Simulation summary

At the DFT (r2SCAN) level, a TiSb2(312) slab [I4/mcm] shows a vacuum work function of 4.54 eV.
At the a model fitted to full electron-phonon transport (PBEsol, on bands fitted to HSE06's) level, CsZnP [P63/mmc] shows a peak directionally averaged thermoelectric power factor for electrons, predicted by a model fit to full matrix elements of 14 μW/(cm K²).
According to Slack's formula on r2SCAN's elastic constants, GdTiTaO6 [P312] has a lattice thermal conductivity at 300 K from the Slack model of 8.7 W/mK.
According to r2SCAN+U, CuInVO5 [P21/c] has a maximum on-site magnetic moment of 0.72 Bohr magnetons, a magnetic polarization J of 0.00 T and an energy of the lowest non-ferromagnetic order relative to the ferromagnetic state of -1 meV per magnetic atom.
According to r2SCAN+rVV10, an Ag2HgGeTe3S(001) slab [Cm] (remark: may be polar) has a surface energy of 0.66 J/m^2.
According to DFT (r2SCAN), the (101) surface of Hf4ZrC4 [C2/m] has a surface energy of 2.07 J/m^2.
According to DFT (r2SCAN), TiSn7O16 [Immm] has a mean atomic volume of 11.9 Å³ per atom.
At the DFT (r2SCAN) level, Al2CTe [I-42d] shows a density of 4.31 g cm⁻³, a signed distance to the hull of all other phases (positive above) of 103 meV per atom and a cohesive energy Ec of 4.53 eV per atom.
According to DFT (r2SCAN), Y2Ir3Si [R-3m] has a bulk modulus B0 of 188 GPa.
According to DFT (r2SCAN), Ti3Al2O [P4132] has a density of 4.35 g cm⁻³, a signed distance to the hull of all other phases (positive above) of -48 meV per atom, a cohesive energy Ec of 5.30 eV per atom and a total density of states (TDOS) at EF of 0.37 per eV per atom.
According to hybrid DFT (HSE06), Y3Si5ON9 [Pbcm] has a theoretical smallest direct band-gap energy Eg,dir of 4.32 eV.
According to perturbation theory (r2SCAN), Bi6MoO12 [R-3] has an ε_inf specified in the AMSET settings of 6.6.
According to r2SCAN, with independent particles, Ba2Ir3O8 [C2/m] (gap: own, wavelength: 248, period: 100, width: 30, height: 150) has a film n at 248 nm of 2.49 and a k (film, λ = 248 nm) of 0.53.
According to DFT (r2SCAN), Cu4Zn3Ga [P4/mmm] has a principal plasma energy ratio ħω_p,mid/ħω_p,max of 1, a solar absorptance of a flat surface of 23 %, a light transmittance τv of a layer of thickness 10 nm under daylight illumination of 31 %, a −ε1/ε2 at 633 nm of 0.35, a power reflection coefficient at 633 nm of 48 % and a difference in %R between polarizations (λ = 633 nm) of 0 points.
According to hybrid DFT (HSE06), alpha-Mg2V2O7 has a theoretical Eg of 4.91 eV.
According to DFT (r2SCAN), SrCrTeO6 [P312] has a shear modulus G of 47 GPa and a Young's modulus (Y) of 123 GPa.
According to DFT (r2SCAN), LaIr2 [Fd-3m] has a bulk modulus B0 of 187 GPa.
At the r2SCAN+rVV10 level, a Ga5As3Te3(010) slab [Cm] shows a surface energy of 0.61 J/m^2.
According to DFT (r2SCAN), MgPd7Au4 [P-1] has a mean atomic volume of 15.8 Å³ per atom.
According to DFT (r2SCAN), LaPd2In [P63/mmc] has a mean atomic volume of 22.1 Å³ per atom. In the lab, it shows a volume of 21.84 Å³/atom (293 K, diffraction).
According to DFT (r2SCAN), V2WCr3 [Cmmm] has a formation energy per atom of 0.09 eV per atom.
At the hybrid DFT (HSE06) level, PbSi3O8 [P3221] shows a theoretical Eg of 3.99 eV.
At the DFT (r2SCAN) level, Ce3Sn5 [Cmcm] (remark: the magnetic order is undecided) shows a net spin moment of 0.43 Bohr magnetons per atom.
According to Boltzmann equation in r2SCAN+rVV10, Ag2In2SeS3 [C2] has a wave-like tunneling fraction of the lattice thermal conductivity at 300 K from the Boltzmann transport equation with r2SCAN of 22.20 %, a lattice thermal conductivity anisotropy ratio κ_max/κ_min at 300 K (BTE, r2SCAN) of 1.43, a r2SCAN BTE phonon thermal conductivity κph in the direction of poorest heat conduction at 300 K of 0.44 W/mK, a mean relative phonon linewidth at 300 K (BTE, r2SCAN) of 4.82 % and an average κL at 300 K (BTE, r2SCAN) of 0.53 W/mK.